Calculated properties

Crystal; Space group; Method; Remark; Theoretical bandgap energy [eV]; experiment
Na2Li2NiTeO6; C2, monoclinic; r²SCAN+U; -; 3.17; -
KAlS4; P-1, triclinic; DFT-HSE06; -; 2.79; -
Sr3RhN3; P63/m, hexagonal; DFT-HSE06; -; 0.09; -
La2YP3; I4/mmm; DFT-HSE06; -; 0.00; -
NiGePoO; P4/nmm; DFT-HSE06; -; 0.00; -
CrCo6Al5; Cmmm; DFT-r2SCAN; -; 0.00; -
Na4Cd3PaO8; R-3m, rhombohedral; DFT-HSE06; -; 0.00; -
Rb3PbF7; Cm, monoclinic; DFT-r2SCAN; -; 3.53; -
Ba3In2O6; I4/mmm, tetragonal; DFT-HSE06; -; 2.10; band gap 2.8 eV (tetragonal, powder)
C13H19N3O2; P21, monoclinic; DFT-HSE06; -; 4.85; -
CsTlTiSe3; C2/m, monoclinic; DFT-HSE06; -; 2.18; -
K2HgPt(CN)6·2H2O; P21/c, monoclinic; DFT-HSE06; -; 3.78; -
Cs3Na2AgF9; P-3m1, trigonal; DFT-HSE06; -; 0.28; -
TaMn2Ni9; P4/mmm, tetragonal; DFT-r2SCAN; -; 0.00; -
KBaCrCl6; P-31c, trigonal; DFT-HSE06; -; 4.07; -
C6H7N2NaO6; P-1, triclinic; DFT-HSE06; -; 4.34; -
C10H10AuClN2S2; C2/c; DFT-HSE06; -; 3.10; -
Mg5Pd6Si; Cmmm, orthorhombic; DFT-r2SCAN; -; 0.00; -
Cs6TiS4; P63mc, hexagonal; DFT-HSE06; -; 0.74; -
Ba2Fe2O5 (dibarium ferrite); P4/mmm, tetragonal; DFT-HSE06; -; 2.45; -
PdVTe5; Cmcm, orthorhombic; DFT-HSE06; -; 0.00; -
SrCaCr(PO4)2; P-1, triclinic; DFT-HSE06; -; 4.95; -
YCrO4 (yttrium chromate(V)); I41/a, tetragonal; GW (G0W0 from HSE06); -; 2.40; -
K3U4O12; R-3m, rhombohedral; r²SCAN+U; -; 1.47; -
ZnV3O8; P21/m, monoclinic; r²SCAN+U; -; 0.85; -
Hf3Cu2Zn4; C2/m, monoclinic; DFT-r2SCAN; -; 0.00; -
tetragonal double perovskite strontium zinc tungstate; -; DFT-HSE06; -; 4.60; -
Mn2PdAu9; P4/mmm, tetragonal; DFT-r2SCAN; -; 0.00; -
kesterite copper cobalt tin selenide; -; DFT-HSE06; -; 1.08; -
GaCr4S8; F-43m, cubic; DFT-HSE06; -; 0.00; -
PmErIn2Te4; P2/m, monoclinic; r²SCAN+rVV10; 4f levels left out; 0.00; -
Rb3Pa2S5Cl2; I4/mmm, tetragonal; DFT-HSE06; -; 1.01; -